## trigonal ScPd2Mg2 (space group P-3m1)
HSE06 hybrid DFT results
mean atomic volume: 19.6 Å³/atom

## tetragonal Ir2RhNi (space group I-4m2)
HSE06 hybrid DFT results
mean atomic volume: 13.0 Å³/atom

## α-PbO2-type SnO2 (space group Pbcn), +2.4% biaxial strain parallel to (001)
CHGNet 0.3.0 (machine-learned potential) results
mean atomic volume: 12.7 Å³/atom
experimental value: unstrained SnO2 (P42/mnm): volume = 11.91 Å³/atom (diffraction)

## Zr2VB4 (space group Immm), +2.4% biaxial strain in the (001) plane
HSE06 hybrid DFT results
mean atomic volume: 11.2 Å³/atom

## orthorhombic TaNbGe (space group Fmmm), [001] axis strained uniaxially by +2%
r2SCAN meta-GGA results
mean atomic volume: 17.0 Å³/atom

## rhombohedral ordered ZnS0.75Te0.25 (space group R3m)
vdW-DF3-opt2 results
mean atomic volume: 21.6 Å³/atom

## tetragonal BiSeO (space group I4/mmm), [001] axis strained uniaxially by +1%
PBEsol+D3 results
mean atomic volume: 20.3 Å³/atom

## LiHfPtGa (space group F-43m)
DFT (PBEsol) results
mean atomic volume: 15.1 Å³/atom

## tetragonal ZnCN2 (space group I-42d), under 2 GPa pressure
DFT-LDA results
mean atomic volume: 12.1 Å³/atom
experimental value: ZnCN2 (I-42d) at ambient pressure: volume = 13.16 Å³/atom (293 K, diffraction)

## triclinic Ta8MnMo (space group P-1), under 2.5 GPa pressure
r2SCAN meta-GGA results
mean atomic volume: 16.8 Å³/atom

## tetragonal Au3InAl2 (space group P4/mmm)
r2SCAN meta-GGA results
mean atomic volume: 18.0 Å³/atom

## tetragonal Hf2Al (space group I4/mmm)
r2SCAN meta-GGA results
mean atomic volume: 20.1 Å³/atom

## epsilon-Ag3Sn, [010] axis strained uniaxially by +0.75%
DFT (PBEsol) results
mean atomic volume: 18.2 Å³/atom
experimental value: unstrained Ag3Sn (Pmmn): volume = 18.49 Å³/atom (diffraction)

## monoclinic Sr2ZnNAs (space group P21/m)
r2SCAN meta-GGA results
mean atomic volume: 22.6 Å³/atom

## tetragonal ordered In0.5Al0.5P (space group I-42d), +3% biaxial strain parallel to (001)
DFT-LDA results
mean atomic volume: 22.8 Å³/atom

## tetragonal BaSr3Ni4Si4 (space group I4mm), under 1 GPa pressure
HSEsol+SOC results
mean atomic volume: 22.8 Å³/atom

## monoclinic NiC2N2SeS (space group Cm)
LDA+U results
mean atomic volume: 15.5 Å³/atom

## trigonal K2ThBr6 (space group P-31m)
rVV10 results
mean atomic volume: 38.9 Å³/atom

## monoclinic ordered Ta0.5Nb0.5As2 (space group Cm)
WC results
mean atomic volume: 17.8 Å³/atom

## rhombohedral La2CoSn (space group R3m), +1.6% biaxial strain parallel to (11-20)
optB88-vdW results
mean atomic volume: 25.9 Å³/atom

## hexagonal SrPdMg (space group P-6m2)
r2SCAN+SOC results
mean atomic volume: 27.0 Å³/atom

## trigonal In3Al3P5Sb (space group P3m1)
PET-MAD-S 1.6 (machine-learned potential) results
mean atomic volume: 24.3 Å³/atom

## Cl (space group R-3m)
rVV10 results
mean atomic volume: 27.8 Å³/atom
experimental value: Cl (Cmce): volume = 27.89 Å³/atom (55 K, diffraction)

## orthorhombic CsK2Br3 (space group Immm), under 6 GPa pressure
MACE-MPA-0 (machine-learned potential) results
mean atomic volume: 32.3 Å³/atom